Formula & Space group & System & Theory & Remark & Theoretical band gap [eV] & measured \\
\hline
zinc-blende GaP & F-43m & - & MS2 & - & 1.94 & band gap 2.26 eV (approximate) \\
gallium antimonide & - & (001) biaxial strain, ε = +1.5% & vdW-DF2 & - & 0.00 & unstrained GaSb (zincblende, F-43m): band gap 0.81 eV (4 K) \\
Pb2SSe & - & 2D sheet, uniaxial ΔL/L0 = -2% along the in-plane direction orthogonal to a shortest lattice vector & r2SCAN meta-GGA & - & 1.71 & - \\
trigonal MgO4Zn3 & P3m1, no. 156 & (0001) biaxial strain, ε = -1% & HSE06@PBE & - & 2.99 & MgO4Zn3 (alloy, P63mc): band gap 3.83 eV (film, optical absorption) \\
orthorhombic FGe2N & Aem2, no. 39 & under 4.5 GPa pressure & DFT-LDA & - & 0.21 & - \\
triclinic As3O14PSi2 & P1, no. 1 & - & DFT (PBEsol) & - & 2.69 & - \\
cubic Ga3N4Y & Pm-3m, no. 221 & - & HSE06 hybrid DFT & - & 0.29 & - \\
RuCoNiAl6 & P-3m1 & P-3m1 order with 33% unlike pairs & DFT (PBEsol) & - & 0.00 & - \\
In3GaS4 & I-42m & - & HSEsol & doubtful: the step to a band edge, which was taken from another method's bands, may not hold here & 0.00 & - \\
B2 CoFe & - & - & PW91 & - & 0.00 & CoFe (phase not stated): band gap 0 eV (metallic, no gap) \\
rutile nickel fluoride & - & - & HSE03 & - & 5.58 & band gap 9.0 eV \\
tetragonal AlInLi2Te4 & I-4, no. 82 & - & PBE0@PBE & - & 3.19 & - \\
TiMoSi4 & Amm2 & +1.2% biaxial strain in the (100) plane & SCAN & - & 0.00 & - \\
orthorhombic Al2LaO6Sc & Imm2, no. 44 & - & HSE06 hybrid DFT & - & 5.50 & - \\
orthorhombic Na2O4SnZn & C2221, no. 20 & - & DFT (PBE) & - & 1.80 & - \\
trigonal AsCuO2 & P3m1, no. 156 & under 4 GPa pressure & DFT-LDA & - & 1.50 & - \\